Within HSE06, Zr2WVO8 in Cmmm (-1% biaxial strain in the (001) plane) is found to have a net moment of 0.25 μB/atom.

Within PBEsol, cubic PdFe in Pm-3m, No. 221 (on the lattice of CoFe) is found to have a net moment of 1.57 μB/atom. Experimentally, unstrained PdFe (alloy, Fm-3m) has a saturation moment per atom of 1.685 μB (magnetic induction).

hexagonal NbFe6Ge6 in P6/mmm, No. 191 (spins ferromagnetic) was studied in revPBE, where its net moment equals 0.96 μB/atom.

Within LDA (VWN), orthorhombic Fe2Co in Fmmm, No. 69 is found to have a net moment of 2.20 μB/atom.

tetragonal rutile VO2 (-2.4% uniaxial strain along [001]) was studied in LDA, where its net moment equals 0.26 μB/atom.

Within LDA, rhombohedral CoCu3 in R-3m, No. 166 is found to have a net moment of 0.37 μB/atom.

Ti2Co12P7 in P-6 was studied in WC, where its net moment equals 0.21 μB/atom.

trigonal Cs2HfVBr6 in P-3m1, No. 164 was studied in PBEsol, where its net moment equals 0.10 μB/atom.

Within PBEsol, tetragonal CoSi in P4/mmm, No. 123 is found to have a net moment of 0.22 μB/atom.

Within LDA, trigonal ReTiS2Se2 in P3m1, No. 156 is found to have a net moment of 0.13 μB/atom.

Within PBE, orthorhombic MgHfFe2Pt2 in Imm2, No. 44 (+1% biaxial strain in the (001) plane) is found to have a net moment of 0.81 μB/atom.

Within r²SCAN, orthorhombic LaVSn2O7 in Cmme, No. 67 is found to have a net moment of 0.00 μB/atom.

Within LDA (VWN), rhombohedral CoCu2Al2 in R3m, No. 160 is found to have a net moment of 0.16 μB/atom.

tetragonal LiMnVF6 in P42nm, No. 102 (-0.75% biaxial strain in the (110) plane) was studied in PBEsol, where its net moment equals 0.78 μB/atom.

magnetite (Fe3O4) in Fd-3m was studied in LDA, where its net moment equals 0.57 μB/atom. In experiments on it, the saturation moment per atom is 0.571 μB (cubic, low temperature).

Within PBE, orthorhombic FeGe2 in Fmmm, No. 69 (at 20 GPa) is found to have a net moment of 0.00 μB/atom.

Within PBE+U, rhombohedral Li2Mn3BiO8 in R-3m, No. 166 is found to have a net moment of 0.00 μB/atom.

Within PBE, tetragonal MnFe6Pd in P4/mmm, No. 123 is found to have a net moment of 2.27 μB/atom.

cubic Co in Im-3m, No. 229 was studied in PBE, where its net moment equals 1.75 μB/atom. Experimentally, Co (Im-3m) has a saturation moment per atom of 1.41 μB (bcc).

Within LDA, tetragonal TaVSe5 in I4mm, No. 107 is found to have a net moment of 0.00 μB/atom.

Within r²SCAN, orthorhombic KBiRu2O6 in Imm2, No. 44 (-4.5% uniaxial strain along [001], other dimensions held) is found to have a net moment of 0.40 μB/atom.

Within PBE+U, tetragonal V3C2F in P-4m2, No. 115 (+2.4% biaxial strain in the (001) plane) is found to have a net moment of 1.00 μB/atom.

monoclinic CrMnV2O8 in C2/m, No. 12 (-0.5% biaxial strain in the (001) plane) was studied in LDA, where its net moment equals 0.57 μB/atom.

orthorhombic Mn2Co2N in Cmmm, No. 65 (+1.5% uniaxial strain along [100]) was studied in PBE, where its net moment equals 1.40 μB/atom.

cubic TbN in Fm-3m, No. 225 was studied in PBEsol, where its net moment equals 3.04 μB/atom. As measured, it has a saturation moment per atom of 3.15 μB (0 K).

cubic Mg4OsN4 in P-43m, No. 215 was studied in PBE (remark: doubtful), where its net moment equals 0.19 μB/atom.

triclinic SrMnAs2O7 in P-1, No. 2 was studied in PBE+U, where its net moment equals 0.00 μB/atom.

Within PBE+rVV10L, trigonal MnTiAsSb in P3m1, No. 156 is found to have a net moment of 0.83 μB/atom.

tetragonal Tl2MnGeTe4 in I-42m, No. 121 was studied in RPBE, where its net moment equals 0.00 μB/atom.

trigonal Ge2VSbTe5 in P3m1, No. 156 was studied in rev-vdW-DF2, where its net moment equals 0.23 μB/atom.

monoclinic K2Ag4Fe2O5 in P21/c, No. 14 was studied in PBE+U, where its net moment equals 0.00 μB/atom.

Cu3Au-type Pt3Mn (spins ferromagnetic) was studied in r2SCAN+rVV10, where its net moment equals 1.16 μB/atom. As measured, Pt3Mn (Cu3Au type, Pm-3m) has a saturation moment per atom of 1.03 μB (77 K).